Calculated properties

With DFT (PBEsol), we obtain for Ag₃Sb (P6̄m2) (under biaxial strain of +2% in the (0001) plane) a mean atomic volume of 19.6 A^3/atom. In the lab, unstrained Ag3Sb (Pmm2) shows a volume of 18.69 Å³/atom (diffraction).
With MACE-MPA-0+D3(BJ) (machine-learned potential), we obtain for lanthanum gallate (LaGaO₃) (Imma) a mean atomic volume of 11.9 A^3/atom. Experimentally, LaGaO3 (Pnma) has a volume of 11.78 Å³/atom (diffraction).
Calculations on Cu3Au-type Pt₃Ni with AM05 yield a mean atomic volume of 13.9 A^3/atom.
With PET-OMat-S (machine-learned potential), we obtain for 3C-silicon carbide (F4̄3m) (under biaxial strain of +1% in the (001) plane) a mean atomic volume of 10.6 A^3/atom. Measurements on unstrained SiC (F-43m) find a volume of 10.35 Å³/atom (diffraction).